According to PBE+D3(BJ), HfPtS4 (space group P2/m) (-2.4% biaxial strain in the (100) plane) has a cell volume per atom of 19.2 A^3/atom. At the r2SCAN level, γ-lithium metaaluminate (under biaxial strain of +1.6% in the (001) plane, other dimensions fixed) shows a hole eff. mass (directional harmonic avg.) of 2.632 m_e. According to SevenNet-l3i5 (machine-learned potential), orthorhombic Ti2GeO6 (space group C222, no. 21) (remark: without LO-TO splitting) has a highest-frequency Γ mode without LO–TO splitting of 970 cm⁻¹. According to PBE, trigonal BeZnSeTe (space group P3m1, no. 156) (biaxially strained by +1.5% in the (0001) plane) (remark: doubtful) has a mean electronic dielectric constant ε∞ of 7.291. At the PBE level, orthorhombic HfZrWNb2N5 (space group Imm2, no. 44) shows a calculated bandgap energy of 0.00 eV. According to PBE, Ta4AlC3 (space group P63/mmc) (+1.2% biaxial strain in the (0001) plane) has an electronic density of states near the Fermi level (within about 0.4 eV) of 0.300 states/eV per atom. According to PBEsol, CaZrPd4Bi2 (space group R-3m) has a lattice constant a of 4.768 Å, a cell parameter along the c axis of 24.00 Å, a crystal density of 10.28 g/cm3, an average distance from each atom to its closest neighbor of 2.788 Å, a min. Bi–1NN distance of 2.812 Å and a longest center-to-vertex distance in the Bi coordination polyhedron of 3.451 Å. At the PBEsol level, a sheet of vanadium(IV) selenide (VSe2) (+1% uniaxial strain along the shortest lattice vector) (remark: not the ground state) shows an average distance from each atom to its closest neighbor of 2.461 Å, a separation of the outermost nuclei along the surface normal of 3.157 Å, a min. V–1NN distance of 2.461 Å, a longest center-to-vertex distance in the V coordination polyhedron of 2.467 Å and a resulting in-plane strain in the transverse direction of -0.133 %. According to PET-OMat-S (machine-learned potential), WTi3Si3Ge (space group Pm) has a cell volume per atom of 15.2 A^3/atom. At the PBE level, Li2MnCd2Si3 (space group Pn-3m) shows a net magnetization of 0.54 μ_B/atom. According to PBEsol, monoclinic scandium orthotantalate (ScTaO4) (space group C2/c, no. 15) has a calculated lowest direct bandgap of 3.773 eV. According to EAM (force field), B2 NiAl (space group Pm-3m) (-1.6% biaxial strain in the (111) plane) has a cell volume per atom of 11.1 A^3/atom. When unstrained NiAl (Pm-3m) is measured, the volume is 11.96 Å³/atom (diffraction). At the rigid-ion Morse (force field) level, orthorhombic MgZnGeO4 (space group I212121, no. 24) shows a GH of 35.28 GPa, a Young's modulus (Voigt–Reuss–Hill average) of 96.07 GPa, a VRH Poisson's ratio of 0.361, a longitudinal wave velocity of the polycrystalline aggregate of 6.075 km s⁻¹, a polycrystalline transverse sound velocity of 2.831 km s⁻¹ and a θD^el of 412.3 K. According to vdW-DF-C09, cubic Fe5ZnO8 (space group F-43m, no. 216) has a net magnetization of 0.97 μ_B/atom. Experiment gives Zn0.5Fe2.5O4 (alloy, spinel, Fd-3m) a saturation moment per atom of 0.829 μB. According to HSE06@PBE, hexagonal Ba2H3NSe6 (space group P-62m, no. 189) has a calculated lowest direct bandgap of 1.346 eV. At the r2SCAN level, KMnPdF5 (space group Imma) shows a net magnetization of 0.00 μ_B/atom. At the PBEsol level, tetragonal Ba3ZrTi2O9 (space group P4/mmm, no. 123) (biaxially strained by +0.5% in the (001) plane) shows a cell volume per atom of 13.4 A^3/atom. At the r2SCAN+rVV10 level, monoclinic BiVSe4 (space group Cm, no. 8) (at 0.5 GPa) shows an electronic density of states near the Fermi level (within about 0.2 eV) of 0.490 states/eV per atom, a spin polarisation in the vicinity of the Fermi level of 7.38 % and a maximum local spin moment of 1.050 μ_B. According to r2SCAN+rVV10, Sn2SeTe (space group Pmn21) has a conduction-band effective mass of 0.21 m_e. According to PBEsol, a sheet of GeSb2SeTe3 (+1.2% in-plane biaxial strain) has an E_strained − E_unstrained of 1.949 meV per atom and a mean normal membrane stress (tension positive) of 1.395 N/m. According to PET-OMat-S (machine-learned potential), tetragonal ZrCoAuIn (space group P4mm, no. 99) has an elastic constant C44 of 15.60 GPa, a VRH Poisson's ratio of 0.409, a longitudinal wave velocity of the polycrystalline aggregate of 3.371 km s⁻¹, a polycrystalline transverse sound velocity of 1.321 km s⁻¹ and a θD^el of 169.2 K. At the PBE level, orthorhombic PtNiGeSi (space group Pmc21, no. 26) (uniaxially strained by +3% along [001]) shows an electronic density of states near the Fermi level (within about 0.2 eV) of 0.263 states/eV per atom, an E_strained − E_unstrained of 5.650 meV per atom and a uniaxial stress (tension positive) of 3.702 GPa. At the PBEsol level, rock-salt tantalum monocarbide (at 3 GPa) shows a cell volume per atom of 10.9 A^3/atom. Experimentally, TaC (Fm-3m) at ambient pressure has a volume of 11.04 Å³/atom (diffraction). According to rSCAN, rhombohedral CoPdSi4 (space group R-3m, no. 166) (uniaxially strained by -1% along [0001]) (remark: doubtful: the average over energy may be far from the value at the Fermi level itself, and can even change the other way) has an electronic density of states near the Fermi level (within about 0.4 eV) of 0.210 states/eV per atom. According to PBE, rhombohedral Sc4InN5 (space group R-3m, no. 166) (biaxially strained by +2.4% in the (0001) plane) has a lattice constant a of 3.308 Å, a cell parameter along the c axis of 38.85 Å, a crystal density of 4.934 g/cm3, an average distance from each atom to its closest neighbor of 2.296 Å, a min. In–1NN distance of 2.355 Å and a longest center-to-vertex distance in the In coordination polyhedron of 2.355 Å. At the PBE level, trigonal WMoN2 (space group P3m1, no. 156) (uniaxially strained by +2.25% along [0001]) shows an electronic density of states near the Fermi level (within about 0.2 eV) of 0.693 states/eV per atom, an E_strained − E_unstrained of 7.982 meV per atom and a uniaxial stress (tension positive) of 9.977 GPa. At the HSE06@PBE level, cubic sodium bromide (NaBr) (space group Pm-3m, no. 221) (in the NaCl lattice) shows a calculated lowest direct bandgap of 5.174 eV. When unstrained NaBr (Fm-3m) is measured, the band gap is 7.4 eV. At the LDA level, monoclinic CrPdOSe (space group Pm, no. 6) shows a lattice constant a of 5.126 Å, a cell length b of 3.037 Å, a cell parameter along the c axis of 7.133 Å, a crystal density of 7.797 g/cm3, an average distance from each atom to its closest neighbor of 2.059 Å and an angle β between the conventional lattice vectors a and c of 103.5 °. At the PET-MAD-S 1.6 (machine-learned potential) level, hexagonal TiWAlC (space group P63mc, no. 186) shows a cell volume per atom of 13.4 A^3/atom. At the PET-MAD-S 1.6 (machine-learned potential) level, BaCaTi2O6 (space group Amm2) (-0.5% biaxial strain in the (001) plane) shows a cell volume per atom of 12.1 A^3/atom. At the r2SCAN+D3(BJ)+SOC level, rhombohedral indium(III) phosphide (InP) (space group R-3m, no. 166) shows a bulk elastic modulus of 63 GPa. Experiment gives InP (F-43m) a bulk modulus of 71 GPa (from measured elastic constants). At the PET-OMat-S+D3(BJ) (machine-learned potential) level, CdCl2-type nickel dichloride (at 4.5 GPa) shows a lowest zone-center optical phonon frequency (negative if imaginary) of 193.9 cm⁻¹.